Computed values

crystal & symmetry & case & measured & method & remark & result \\
\hline
NiIn2 & P-3m1 & - & - & MACE-MPA-0 (machine-learned potential) & - & mean atomic volume 20.3 Å^3/atom \\
NZr & F-43m & - & - & LAK & doubtful: it includes the strain energy of another functional's geometry & energy difference ΔE vs. the rock salt (B1) structure 248.9 meV atom⁻¹ \\
wurtzite InP & - & - & InP (F-43m): density 4.79 g/cm³ (theoretical density); InP (P63mc): a = 4.142, c = 6.801 Å (nanostructure, X-ray diffraction) & PBEsol & - & crystal density 4.771 g/cm3; average nearest-neighbour interatomic distance 2.543 Å; lattice constant a 4.149 Å; unit-cell parameter c 6.808 Å; avg. NN distance at the P site (4 neighbors) 2.545 Å \\
ScZnAlO4 & R3m & - & - & MACE-MPA-0 (machine-learned potential) & - & C44 50.36 GPa \\
AlGaN₃Y & Imm2 & - & - & PBE & - & directionally averaged hole effective mass (harmonic mean) 0.423 mₑ \\
AgO₃Sb & R-3 & with the lattice vectors of NaSbO₃ & AgO3Sb (R-3): optical gap 2.5 eV (at room temperature, by spectroscopic ellipsometry, on a pressed pellet) & r2SCAN & doubtful & computed energy band gap 0.45 eV \\
C₂TaV & P4/mmm & - & - & PW91 & - & N(E) within ~0.2 eV of EF 0.512 states/eV per atom; average Fermi velocity 5.133 10⁵ m/s \\
AsB₂Sb & P3m1 & -2.4% (0001) biaxial strain, out-of-plane dimension fixed & - & PBE & - & energy relative to the unstrained structure 19.25 meV atom⁻¹; average of the two in-plane principal stresses (tension taken as positive) -8.181 GPa \\
CoLa₂MnSi₂ & P-4m2 & +1% (001) biaxial strain & - & SevenNet-0 (machine-learned potential) & - & mean atomic volume 20.5 Å^3/atom \\
GeSiTaTi & Pmmn & -1.2% (100) biaxial strain & - & revPBE & - & N(E) within ~0.2 eV of EF 0.468 states/eV per atom \\
MoSe₆Te₂W₃ & Pmm2 & - & - & rev-vdW-DF2 & - & computed min. direct gap 0.819 eV \\
Ga₂O₅Si & Pnma & -3% (010) biaxial strain, out-of-plane dimension fixed & - & GFN1-xTB (tight binding) & - & energy relative to the unstrained structure 15.69 meV atom⁻¹; average of the two in-plane principal stresses (tension taken as positive) -7.404 GPa \\
L12 Fe₃Pt & - & +1% (001) biaxial strain & unstrained Fe3Pt (Cu3Au type, Pm-3m): ordered moment 2.7 μB (for Fe, 4.2 K, atomically ordered) & PBEsol & - & N(E) within ~0.2 eV of EF 1.080 states/eV per atom; average Fermi velocity 2.902 10⁵ m/s; spin polarisation of the electronic states near the Fermi level -60.65 %; maximum local spin moment 2.672 μB \\
ordered Ga₀.₅Al₀.₅N & Cm & - & - & PBEsol & - & lattice constant a 16.34 Å; unit-cell parameter b 3.147 Å; unit-cell parameter c 5.093 Å; crystal density 4.745 g/cm3; average nearest-neighbour interatomic distance 1.907 Å; interaxial angle β in the conventional cell 90.00 deg \\
Ba2HfPbO6 & P4/mmm & +2% biaxial strain in the (001) plane & - & PET-MAD-S 1.6+D3(BJ) (machine-learned potential) & - & mean atomic volume 15.5 Å^3/atom \\
AlIn₂P₂Sb & Imm2 & -3% (001) biaxial strain, out-of-plane dimension fixed & - & WC & - & computed min. direct gap 0.494 eV \\
ordered Sn₀.₅Ge₀.₅O & P4/nmm & +2% uniaxial strain parallel to [110] & - & rev-vdW-DF2 & - & energy relative to the unstrained structure 3.535 meV atom⁻¹; uniaxial stress (+ tensile, − compressive) 3.696 GPa \\
C₂Ge₈SiSn & Cm & -1.6% (010) biaxial strain & - & GFN1-xTB (tight binding) & - & N(E) within ~0.4 eV of EF 0.347 states/eV per atom; energy relative to the unstrained structure 4.155 meV atom⁻¹; average of the two in-plane principal stresses (tension taken as positive) -2.137 GPa \\
PbSiCSn & Cm & at 1.5 GPa & - & PBEsol & doubtful: the cells may differ in a second way, such as a distortion that only some of them made, so their differences needn't come from the stated change & mean atomic volume 19.9 Å^3/atom \\
MgO₆Sn₂Zn & R3 & at 8 GPa & - & PBEsol & - & electron effective mass 0.25 mₑ \\
ordered W₀.₅Mo₀.₅O₃ & Pm & +3% (001) biaxial strain & - & rVV10 & - & mean atomic volume 13.1 Å^3/atom \\
MoN₃W₂ & P-62c & +2% (11-20) biaxial strain & - & TPSS & - & mean atomic volume 10.5 Å^3/atom \\
HfO₂ & Pbca & - & HfO2 (monoclinic, P21/c): smallest direct gap 5.61 eV (powder, 300 K, diffuse reflectance) & PBE & - & computed min. direct gap 4.307 eV \\
rutile O₂Ti & - & -2.4% strain along the [001] axis, no transverse cell relaxation & - & Buckingham (force field) & - & energy relative to the unstrained structure 8.409 meV atom⁻¹; uniaxial stress (+ tensile, − compressive) -11.31 GPa \\
ordered AlAs₀.₅Sb₀.₅ & R3m & +1.2% [0001]/[1-100] shear strain & - & HSE06@PBE & - & computed min. direct gap 1.074 eV \\
ZrV3C4 & R-3m & - & - & PBEsol & doubtful: it includes the strain energy of another functional's geometry & formation energy -0.54 eV atom⁻¹ \\
L10 FePd & P4/mmm & - & ordered moment 3.01 μB (for Fe, extrapolated from room temperature to 0 K, by neutron diffraction) & LAK & - & N(E) within ~0.2 eV of EF 0.602 states/eV per atom; average Fermi velocity 5.280 10⁵ m/s; spin polarisation of the electronic states near the Fermi level -61.53 %; maximum local spin moment 3.335 μB \\
O₆Sr₂TaTi & P4/mmm & -1.5% uniaxial strain parallel to [100] & - & MACE-MPA-0 (machine-learned potential) & - & mean atomic volume 12.8 Å^3/atom \\
ordered InP₀.₅As₀.₅ & R3m & +1.2% (0001) biaxial strain & - & PET-OMAD-S (machine-learned potential) & - & energy relative to the unstrained structure 3.003 meV atom⁻¹; average of the two in-plane principal stresses (tension taken as positive) 1.437 GPa \\
GaIn₂P₃ & Cmc2₁ & - & - & PET-OMat-S+D3(BJ) (machine-learned potential) & - & compression modulus 70 GPa \\
HgSSe₂V & - & two-dimensional structure, with the lattice vectors of HgPSe₂S & - & r2SCAN & - & electron effective mass 0.84 mₑ \\
Nb₂SSe₂Te & P3m1 & -0.5% (0001) biaxial strain & - & PBE+D3(BJ) & - & lattice constant a 3.423 Å; unit-cell parameter c 12.64 Å; crystal density 6.518 g/cm3; average nearest-neighbour interatomic distance 2.576 Å; shortest Nb nearest-neighbour distance 2.442 Å; longest Nb bond length in the first coordination shell 2.594 Å \\